Computed values

Calculations on InGa₄AlSb₆ [Cm] with r2SCAN yield a volume of 30.0 Å³ per atom. With PBEsol, we obtain for Ge₃Si₂C₃ [Pm] a volume of 13.8 Å³ per atom. Calculations on ordered Si₀.₅Ge₀.₂₅Sn₀.₂₅ [R3m] (uniaxial strain ε = -1% along [112̄0]) with r2SCAN yield a volume of 24.0 Å³ per atom. With PBEsol, we obtain for cubic perovskite BaZrO₃ (pressure: 9 GPa) a volume of 14.2 Å³ per atom. Experimentally, BaZrO3 (Pm-3m) at ambient pressure has a volume of 14.73 Å³/atom (diffraction). Calculations on simple cubic Sn with PBE+D3(BJ) yield a volume of 28.1 Å³ per atom. When Sn (I41/amd) is measured, the volume is 27.06 Å³/atom (298 K, diffraction). Calculations on VNbCB [R3m] with r2SCAN yield a volume of 10.6 Å³ per atom. Calculations on Pt₂Au₂CdGe [P6̄m2] with PBE yield a volume of 17.4 Å³ per atom. Calculations on Co₃Ni₂Cu₃Al₈ [Pmm2] (pressure: 20 GPa) with PBEsol yield a volume of 10.8 Å³ per atom.